Simulation summary

According to DFT-r2SCAN, intermetallic Nb2Pt (I4/mcm) (at a pressure of 6 GPa) (remark: without LO-TO splitting) has a highest zone-center phonon of 277 cm-1.
At the DFT-PBEsol level, intermetallic HfIr5Al4 (P4/mmm) shows a resistivity at 300 K of 5.8 μΩ cm.
According to MACE-MPA-0 (machine-learned potential), intermetallic ZnPt2In (Pmm2) (biaxially strained by -0.5% in the (010) plane) has a volume of 16.4 Å³/atom.
At the DFT-PBEsol level, Ca4Zn2SbAsBi2 (Cm) shows a lowest optical phonon at the zone centre (negative if imaginary) of 44.94 cm⁻¹.
At the MACE-MPA-0 (machine-learned potential) level, the indium titanium aluminum arsenide In3Ti3AlAs7 (R3m) shows a formation energy of -0.25 eV/atom.
According to mBEEF, the lithium copper fluoride LiCuF2 (R-3m) has a formation energy of -2.24 eV/atom.
According to DFT-PBEsol, the strontium magnesium phosphide SrMg2P2 (P-3m1) (+1.6% axial strain in the [0001] direction) has a volume of 23.0 Å³/atom.
At the DFT-PBEsol level, Na6Ga2As3P (Cm) (cell parameters taken from Na6Al2As3P) (remark: doubtful) shows a static dielectric constant of 19.7.
According to DFT (LDA), InGa3P3Sb (R3m) (remark: without LO-TO splitting) has a highest zone-center phonon of 368 cm-1.
At the SOGGA level, V2W2CN3 (Pmm2) shows a volume of 9.3 Å³/atom.
At the DFT (LDA) level, the titanium oxide Ti3O (R-3c) shows a volume of 12.9 Å³/atom. When Ti3O (P-31c) is measured, the volume is 13.72 Å³/atom (diffraction).
According to PET-OMat-S (machine-learned potential), SrAg2S2 (I41/amd) (-1% uniaxial strain along [110]) has a lowest optical phonon at the zone centre (negative if imaginary) of 23.27 cm⁻¹.
According to DFT-r2SCAN, the yttrium bismuth oxide YBiO4 (P2/c) has a lowest optical phonon at the zone centre (negative if imaginary) of 85.71 cm⁻¹, a mean lattice thermal conductivity at 300 K of 3.706 W/(m K) and a mean lattice thermal conductivity at 300 K with a single isotope of each element of 3.707 W/(m K).
According to DFT-HSE06, the yttrium tungsten nitride YWN3 (R3c) (-2% axial strain in the [11-20] direction) has a calculated band gap of 2.33 eV.
According to DFT-r2SCAN, Au2CdSiTe4 (I-42m) has a volume of 30.9 Å³/atom.
According to LDA+SOC, InAl4SbAs4 (R3m) has a calculated smallest direct gap of 0.257 eV.